DFT results

compound & space group & case & theory & computed band gap [eV] & observed \\
\hline
In3Te & P4/mmm & (110) surface, 11.1 Å film & HSE03 & 0.00 & - \\
AgSbSe & Pnma, #62 & - & HISS+SOC & 0.72 & - \\
MgNiO3 & Pnma & (100) surface, 5.1 Å film & HSEsol & 1.50 & - \\
Co4InS8 & F-43m & (001) surface, 4.8 Å film & GGA-PBEsol & 0.00 & - \\
Ni6Zn2N & Fm-3m, #225 & - & PBEsol+DMFT & 0.00 & - \\
(1 0 1)-oriented Rh4Pt5Zn surface & P4/mmm, #123 & 8.1 Å thick & HSE & 0.00 & - \\
(10-10)-oriented YAuSi surface & P-62m, #189 & 18.0 Å thick & r²SCAN & 0.00 & - \\
(1 1 0)-oriented SrAu2Ge2 surface & P4/nmm, #129 & 8.9 Å thick & HSE12s & 0.00 & - \\
(1 0 0)-oriented SrMgHfPt2 surface & I-4m2, #119 & 8.7 Å thick & HSE & 0.00 & - \\
(0001)-oriented Ti2TaMo2 surface & R-3m, #166 & 4.6 Å thick & HSE & 0.00 & - \\
(1 0 1)-oriented BaIr2B2 surface & I4/mmm, #139 & 7.4 Å thick & r²SCAN & 0.00 & - \\
(10-10)-oriented La3Pt2CuIn3 surface & P-62m, #189 & 20.0 Å thick & r²SCAN & 0.00 & - \\
(1 1 1)-oriented Ag3ZnIn8 surface & Pm-3m, #221 & 11.3 Å thick & HSE & 0.00 & - \\
YTi2Al4 & I4/mmm, #139 & - & HSE & 0.00 & - \\
(1 0 0)-oriented K2NaNbO4 surface & I-4, #82 & 8.6 Å thick & vdW-DF2 & 2.92 & - \\
(10-10)-oriented Ni5Al surface & P-62m, #189 & 7.4 Å thick & HSE & 0.00 & - \\
(1 0 0)-oriented Ag4Zn2Ga5 surface & C2/m, #12 & 9.5 Å thick & HSE & 0.00 & - \\
TmZnSn2 & P4/nmm & - & HISS & 0.00 & - \\
(0001)-oriented Fe2Co2Al surface & R-3m, #166 & 12.4 Å thick & TASK & 0.00 & - \\
(0 1 0)-oriented BaMgO2 surface & Pnma, #62 & 8.7 Å thick & BEEF-vdW & 1.75 & - \\
(1 1 0)-oriented Nb5Mo4Cu surface & P4/mmm, #123 & 9.1 Å thick & HSE12s & 0.00 & - \\
Cr4Co3IrC2 & Cm & - & GGA-PBEsol & 0.00 & - \\
Sc3NiAl3Si2 & - & (10-10) film, about 11 Å thick (on the ordered crystal's own axes), with Mg for the outermost Sc & LDA & 0.00 & - \\
CdZn3S4 & R3m & (11-20) surface, 9.6 Å film & GGA-PBEsol & 2.15 & Cd0.25Zn0.75S (alloy, P63mc): band gap = 3.2 eV (film, optical absorption) \\